CdMg3Se6Zn2 (space group P3m1) by DFT (PBE) -> hole effective mass (harmonic mean over directions) 0.452 m₀
CoF4Mg (space group Cmmm) by PBEsol+U -> magnetic moment 0.50 μB per atom
rubidium tetrachlorocuprate(II) (space group Cmce), under biaxial strain of +1% in the (001) plane by SevenNet-0 (machine-learned potential) -> energy relative to the unstrained structure 0.536 meV per atom, mean in-plane stress (negative in compression) 0.281 GPa
MnNiAgAl (space group P4mm) by DFT (PBE) -> DOS near EF (about ±0.2 eV) 0.540 states/eV per atom, ⟨vF⟩ 3.883 10⁵ m/s, DOS spin polarization near EF -26.01 %, maximum local spin moment 2.963 μ_B
cobalt monoaluminide (space group R-3m), under biaxial strain of -1% in the (0001) plane by DFT (PBEsol) -> out-of-plane strain ε⊥ for the (0001) orientation 0.525 %
AgCu3OS (space group R3m) by DFT (PBE) -> lowest optical phonon frequency at Γ (imaginary shown as negative) 55.92 1/cm
pyrite-type osmium diselenide, under biaxial strain of -2.4% in the (001) plane by MACE-MPA-0 (machine-learned potential) -> atomic volume 17.3 A^3/atom; vs experiment: unstrained OsSe2 (Pa-3): volume = 17.52 Å³/atom (diffraction)
ordered In2.5Al0.5N2P (space group Cm), under uniaxial strain of +3.6% in the [100] direction by r2SCAN+D3(BJ) -> theoretical band-gap energy 0.00 eV
Nb5C2N3 (space group R-3m), +2.4% biaxial strain in the (0001) plane, other dimensions held by rSCAN -> DOS near EF (about ±0.2 eV) 0.443 states/eV per atom
ordered Ga0.75Al0.25P0.25As0.75 (space group Cm), under biaxial strain of +2.4% in the (010) plane by DFT (PBEsol) -> me* 0.05 m₀
ordered ScGa0.5Al0.5O3 (space group Cm) by DFT (PBEsol) -> average of the 6 shortest interatomic distances from the Sc site 2.113 angstrom
Fe3Sn (space group Fm-3m) by DFT (PBEsol) -> lowest optical phonon frequency at Γ (imaginary shown as negative) 178.5 1/cm
manganese aluminum (space group Pm-3m) by DFT-LDA -> DOS near EF (about ±0.2 eV) 1.088 states/eV per atom, ⟨vF⟩ 2.766 10⁵ m/s, DOS spin polarization near EF -80.64 %, maximum local spin moment 1.684 μ_B; vs experiment: MnAl (τ, P4/mmm): ordered moment = 1.94 μB (for Mn)
21R-SiC (space group R3m) by PET-MAD-S 1.6 (machine-learned potential) -> atomic volume 10.4 A^3/atom; vs experiment: SiC (P3m1): volume = 10.34 Å³/atom (diffraction)
CaKNbO6Zr (space group F-43m) by DFT (PBEsol) -> atomic volume 13.2 A^3/atom
MnFe2Al (space group I4/mmm), +1.5% biaxial strain in the (100) plane by DFT (PBE) -> magnetic moment 0.00 μB per atom; vs experiment: unstrained MnFe2Al (Fm-3m): saturation moment per atom = 0.3425 μB (2 K, spontaneous magnetization)
magnesium sulphide (space group P63mc), under an applied pressure of 1.5 GPa by r2SCAN meta-GGA -> theoretical min. direct gap 4.291 eV
Al2LuO6Y (space group P-3m1), under uniaxial strain of +2.4% in the [0001] direction by r2SCAN meta-GGA -> hole effective mass (harmonic mean over directions) 1.308 m₀, energy relative to the unstrained structure 3.536 meV per atom, applied uniaxial stress (σ > 0 for tension) 4.300 GPa
hafnium disulphide, sheet by r2SCAN meta-GGA -> valence band maximum below the vacuum level 6.75 eV
MnSe3Sn (space group R3) by MACE-MPA-0 (machine-learned potential) -> K0 32 GPa
theta-aluminium oxide, under biaxial strain of +0.8% in the (001) plane by rigid-ion Morse (force field) -> atomic volume 9.0 A^3/atom; vs experiment: unstrained Al2O3 (C2/m): volume = 9.37 Å³/atom (diffraction)
InO3Sc (space group R3c) by SevenNet-0 (machine-learned potential) -> elastic constant C44 60.54 GPa, Poisson's ratio (Hill) 0.332, polycrystalline longitudinal sound velocity 6.608 km s⁻¹, polycrystalline transverse sound velocity 3.316 km s⁻¹, Debye temperature derived from elastic moduli 475.3 K
Rb2GeS3 (space group C2/m), +1% biaxial strain in the (100) plane, other dimensions held by DFT (PBE) -> theoretical min. direct gap 2.282 eV
hafnium orthosilicate (space group P21), under biaxial strain of -1% in the (001) plane by DFT (PBEsol) -> atomic volume 20.4 A^3/atom; vs experiment: unstrained HfSiO4 (I41/amd): volume = 10.73 Å³/atom (diffraction)
BrFRb2 (space group P4/mbm), under uniaxial strain of +1% in the [100] direction by r2SCAN meta-GGA (remark: doubtful) -> hole effective mass (harmonic mean over directions) 1.090 m₀
Cl6K3Sc (space group Fm-3m) by BLYP -> me* 2.95 m₀
MoOS (space group F-43m), +1.8% shear strain between [001] and [110] by DFT (PBE) -> lowest optical phonon frequency at Γ (imaginary shown as negative) 237.2 1/cm
ordered Mg0.5Hg0.5S (space group R3m), keeping the MgCdS2 lattice by PET-MAD-S 1.6 (machine-learned potential) -> lowest optical phonon frequency at Γ (imaginary shown as negative) 46.12 1/cm
Zr5C2P3 (space group R-3m) by MACE-MPA-0 (machine-learned potential) (remark: without LO-TO splitting) -> highest Γ-point phonon frequency 538 1/cm
B2Ga3P3Sb2 (space group R3m) by PET-OMAD-S (machine-learned potential) -> lowest optical phonon frequency at Γ (imaginary shown as negative) 34.55 1/cm
B1 zinc(II) oxide, under biaxial strain of -0.8% in the (001) plane by rigid-ion Morse (force field) -> energy relative to the unstrained structure 1.342 meV per atom, mean in-plane stress (negative in compression) -3.037 GPa
O7TaY3 (space group Cmcm), under biaxial strain of +1% in the (001) plane by PET-OMat-S (machine-learned potential) -> atomic volume 13.6 A^3/atom; vs experiment: unstrained O7TaY3 (C2221): volume = 13.17 Å³/atom (diffraction)